First-principles data

| Crystal | Space group | System | experimental value | Theory | Remark | Result |
|---|---|---|---|---|---|---|
| ordered In$_{0.25}$Al$_{0.75}$N | P3m1 | - | - | LDA | doubtful: it includes the strain energy of another functional's geometry | formation energy from the elements -1.44 eV/atom |
| NiCo$_{2}$Ru | P4/mmm | - | - | PBE | - | calculated band gap 0.00 eV |
| NbDyS$_{4}$ | I-4m2 | - | - | PBE | - | calculated band gap 0.00 eV |
| W7Mo | P-4m2 | - | - | PBE | - | formation energy from the elements 0.09 eV/atom |
| ordered GeS$_{0.5}$Se$_{1.5}$ | C2 | +1.6% uniaxial strain along [001], other dimensions held | - | r2SCAN | - | calculated E$_{g}$^dir 2.378 eV |
| NiPdFe$_{2}$B$_{2}$ | Fmm2 | - | - | PET-OMat-S (machine-learned potential) | without LO-TO splitting | highest Γ-point phonon frequency 483 cm-1 |
| Ta2CoCu | P4/mmm | - | - | PBE | - | density of states N(E) averaged over approximately E$_{F}$ ± 0.2 eV 0.914 states/eV per atom; avg. Fermi velocity v$_{F}$ 4.149 10⁵ m/s |
| BiLiCl$_{6}$ | R-3 | - | - | PBE | - | calculated E$_{g}$^dir 0.688 eV |
| Cd$_{3}$BeS$_{2}$Se$_{2}$ | P3m1 | - | - | GW (G₀W₀@PBEsol) | - | calculated E$_{g}$^dir 1.672 eV |
| BiPtY | F-43m | +2% uniaxial strain along [111] | - | PBE | - | lowest zone-center optical phonon frequency (negative if imaginary) 100.8 cm-1 |
| InAl5As6 | Pmm2 | on the lattice of GaAl5As6 | - | PBEsol | - | mean nearest-neighbour distance 2.442 Å; average In-site bond length (4 nearest neighbors) 2.580 Å |
| ordered Hf$_{0.5}$Zr$_{0.5}$GeO$_{4}$ | I-4 | +2% biaxial strain in the (001) plane | - | SevenNet-0 (machine-learned potential) | - | strain energy per atom 10.25 meV per atom; average in-plane stress (tensile positive) 7.534 GPa |
| WReTe4 | P-6m2 | at 1.5 GPa | - | rev-vdW-DF2 | - | calculated band gap 0.00 eV |
| ordered GeZnSe$_{0.5}$Te$_{1.5}$ | P4/mmm | - | - | PW91 | doubtful: it includes the strain energy of another functional's geometry | formation energy from the elements -0.16 eV/atom |
| Pt$_{2}$AgAsO$_{4}$ | Immm | - | - | PBEsol | - | volume per atom 12.5 Å³ per atom |
| Ce2SbBi | R-3m | - | - | PBEsol | - | avg. Fermi velocity v$_{F}$ 0.601 10⁵ m/s; highest spin moment of any atom 0.729 μ_B |
| MoNbHf$_{2}$N$_{4}$ | P3m1 | -0.8% biaxial strain in the (0001) plane | - | PET-OMat-S (machine-learned potential) | - | volume per atom 11.3 Å³ per atom |
| Hf6TiC7 | R-3m | - | - | PBE | - | volume per atom 12.2 Å³ per atom |
| Pt$_{2}$PdFe | Pmmm | +0.75% shear strain between [010] and [100] | - | PBEsol | - | mean nearest-neighbour distance 2.698 Å; distance from platinum to the closest atom in its first coordination shell 2.698 Å; longest Pt–neighbour distance in the first coordination sphere 2.723 Å |
| Al3PAsSb | P3m1 | on the lattice of Ga3PAsSb | - | LDA | - | lowest zone-center optical phonon frequency (negative if imaginary) 55.14 cm-1 |
| h-BN | P6$_{3}$/mmc | -1.5% biaxial strain in the (0001) plane | unstrained BN (hexagonal (hBN), P63/mmc): optical gap 5.9 eV (electron energy loss spectroscopy) | LDA | - | calculated band gap 3.46 eV |
| Hf3Ti5Si8 | Pm | - | - | PET-MAD-S 1.6 (machine-learned potential) | - | formation energy from the elements -0.81 eV/atom |
| Nb$_{4}$LiO$_{5}$F | P4/mmm | - | - | r2SCAN | - | mass density 5.618 g/cm^3; mean nearest-neighbour distance 2.154 Å; unit-cell edge length a 4.151 Å; c lattice constant 8.191 Å; average Li-site bond length (12 nearest neighbors) 2.891 Å |
| Ru2PtNiGe4 | Pm | -1% uniaxial strain along [100] | - | PBEsol | - | volume per atom 14.6 Å³ per atom |
| Li5TaO5 | C2/m | - | - | SevenNet-l3i5 (machine-learned potential) | - | lowest zone-center optical phonon frequency (negative if imaginary) 114.5 cm-1 |
| GeSi$_{5}$C$_{5}$Sn | Cm | - | - | HSEsol | - | calculated E$_{g}$^dir 0.430 eV |
| rhombohedral TiBaO$_{3}$ | R3m | - | static permittivity 500 (trigonal perovskite, 173 to 203 K, approximate, below 100 MHz) | PBEsol | - | static relative permittivity 49.3 |
| SnS | - | 2D form | - | WC | - | IP 4.46 eV |
| ordered Hf$_{0.5}$Ti$_{0.5}$O$_{2}$ | Pmmm | - | - | PBEsol | - | reciprocal of the direction-averaged inverse hole effective mass 2.192 m0 |
| CdPbI4 | R-3m | - | - | LDA | - | effective mass of electrons 0.40 m0 |
| LaTeCl | P4/nmm | - | - | PBE0 | - | calculated E$_{g}$^dir 1.800 eV |
| ordered AlAs$_{0.5}$Sb$_{0.5}$ | R3m | +1.5% biaxial strain in the (0001) plane, other dimensions held | - | PBEsol0 | - | calculated E$_{g}$^dir 1.688 eV |